| Formula | Symmetry | System | experiment | Functional | Remark | Result |
|---|---|---|---|---|---|---|
| Pt1 S3 Se1 Zr1 | - | 2D form | - | DFT-PBE | - | formation energy -0.9 eV per atom |
| Al2 F9 Sc1 | P4/mmm, no. 123 | - | - | PET-MAD-S 1.6+D3(BJ) (machine-learned potential) | - | lowest optical phonon at the zone centre (negative if imaginary) -104.8 cm⁻¹ |
| wurtzite InSb | - | - | InSb (F-43m): shear modulus 22.1 GPa (isotropic average of measured elastic constants); InSb (zincblende, F-43m): Young's modulus 61.9 GPa (isotropic polycrystal average) | DFT-PBE | doubtful | shear modulus (Hill average) 17.90 GPa; Young's modulus (Hill average) 46.39 GPa; elastic constant C11 62.81 GPa; elastic constant C12 30.75 GPa; elastic constant C13 18.95 GPa; elastic constant C33 77.81 GPa |
| sphalerite ZnSe | - | +3.6% biaxial strain parallel to (001), zero out-of-plane strain | unstrained ZnSe (F-43m): electron mass 0.13 m_e | WC | - | mean electron effective mass 0.08 electron masses |
| Co3 S4 | Fd-3m, no. 227 | +3.6% shear, axes [110] and [001] | - | DFT-r2SCAN | - | density of states within about 0.4 eV of the Fermi level 0.652 states/eV per atom |
| C6 Y1 | Pm-3m, no. 221 | fixed YB6 cell | - | WC | - | density of states within about 0.2 eV of the Fermi level 0.322 states/eV per atom |
| ordered Hf0.25Ti0.75O2 | C222, no. 21 | - | - | SevenNet-0 (machine-learned potential) | - | formation energy -3.2 eV per atom |
| Zn5S2Se2Te | I-4m2 | - | - | DFT (LDA) | - | bulk modulus 73 GPa |
| Cr1 Lu2 N2 O2 | P-6m2, no. 187 | 3 GPa | - | MS2 | - | density of states within about 0.2 eV of the Fermi level 0.125 states/eV per atom; spin polarisation near the Fermi level 23.82 %; largest spin moment on one atom 1.860 μB |
| CoSe2 | Pa-3 | on the lattice of CoTe2 | - | DFT (LDA) | - | density of states within about 0.4 eV of the Fermi level 0.722 states/eV per atom; spin polarisation near the Fermi level 2.79 %; largest spin moment on one atom 0.932 μB |
| Al1 Bi2 In3 P2 | R3m, no. 160 | fixed In3AlP2Sb2 cell | - | DFT-PBEsol | - | density of states within about 0.2 eV of the Fermi level 0.151 states/eV per atom |
| C6 Nb1 Ta5 | P-3m1, no. 164 | - | - | PET-OMAD-S (machine-learned potential) | without LO-TO splitting | highest zone-center phonon frequency 696 cm⁻¹ |
| Ru2NiCu | R3m | on the lattice of Co2NiCu | - | DFT-PBEsol | - | density of states within about 0.2 eV of the Fermi level 0.955 states/eV per atom; mean Fermi velocity 3.720 10⁵ m/s |
| Al1 Au6 F12 Ga1 | R-3m, no. 166 | - | - | DFT-PBEsol | - | volume 14 Å³ per atom |
| Ga1 In1 O3 | R3c, no. 161 | +1.5% isotropic strain within the (11-20) plane | - | GLLB-SC | - | mean electron effective mass 0.22 electron masses |
| Cd1 Cl6 Hf1 | R-3m, no. 166 | - | - | rSCAN | - | computed band gap 4.3 eV |